Simulation summary

KSnO2F in P4/mmm | HSE06 hybrid DFT | calculated smallest valence-to-conduction band separation at the same k-point 2.60 eV
K3MgGa8 in I-4m2 | GGA-PBEsol | magnetic moment per atom 0.00 Bohr magnetons per atom
KSCN in Ima2 | GGA-PBEsol | E_f -0.39 eV/atom [observed: KSCN (Pbcm): formation enthalpy = -203.4 kJ/mol (298 K)]
LaRuSiH in P4/nmm | r2SCAN meta-GGA | ρ(300 K) 45.4 μΩ cm
Li3MgPb4 in Im-3m | PBEsol with the coupling to phonons, with spin-orbit coupling | Sommerfeld coefficient with SOC 14.70 mJ/(mol K²)
CaBe2Ge2-type PrNi2As2 | r2SCAN meta-GGA | density ρ 8.12 g/cm3 | decomposition energy ΔEd (compound minus competing phases) -7 meV atom⁻¹ | density of states at the Fermi level 0.36 per eV per atom
ZnP2S3 in P-1 | r2SCAN+rVV10 | E_f -0.42 eV/atom
InTe in R3m | r2SCAN meta-GGA | electron effective mass 0.15 m_e [observed: InTe (tetragonal, I4/mcm): electron mass = 0.09 m_e]
SrB6 in Pm-3m | r2SCAN meta-GGA | E_f -0.53 eV/atom [observed: formation enthalpy = -50.4 kcal/mol, or -0.312 eV/atom (298 K)]
LiSbSCl2 in Cmcm | r2SCAN+rVV10 | average volume per atom 21.7 Å3/atom
Ba4O3Cl2 in P-62m | r2SCAN+rVV10 | E_f -2.73 eV/atom
Pd2BeAl in P4/mmm | r2SCAN meta-GGA | E_f -0.70 eV/atom
Li2RhIr in Pnma | r2SCAN+rVV10 | plasma frequency anisotropy (ωp,max − ωp,min) 8.72 eV
Sr3Cd3Sb4 in I-43d | r2SCAN+rVV10 | E_f -0.73 eV/atom
ScAlO3 in C2/m | r2SCAN meta-GGA | static εr 11.1
Ti3IrBe3Si2 in P-62m | r2SCAN meta-GGA | magnetic moment per atom 0.06 Bohr magnetons per atom
HgGaBSe4 in I-4 | r2SCAN meta-GGA | magnetic moment per atom 0.00 Bohr magnetons per atom
SrMg4 in I4/mmm | r2SCAN meta-GGA | average volume per atom 29.8 Å3/atom [observed: SrMg4 (P63/mmc): volume = 30.15 Å³/atom (diffraction)]
BiBrCl2 in C2/m | r2SCAN+D4 | calculated Eg 2.60 eV
CaMgSn2O6 in R3 | r2SCAN meta-GGA | calculated Eg 3.00 eV
Sr3B2N4 in Pm-3m | r2SCAN meta-GGA | average volume per atom 16.5 Å3/atom
Ca5InSb2 in I4/mcm | r2SCAN+rVV10 | maximum on-site magnetic moment 0.11 μ_B | saturation magnetisation μ_0M_s 0.02 T | modulus of the electron spin polarization P(EF) 81 % | FM stabilisation energy against the most favourable competing order 37.1 meV per magnetic atom
RbVB2O6 in Cc | r2SCAN meta-GGA | magnetic moment per atom 0.00 Bohr magnetons per atom
BaP2O6 in P1 | r2SCAN meta-GGA | density ρ 3.59 g/cm3 | decomposition energy ΔEd (compound minus competing phases) 14 meV atom⁻¹ [observed: BaP2O6 (amorphous): density = 3.66 g/cm³ (melt-quenched glass)]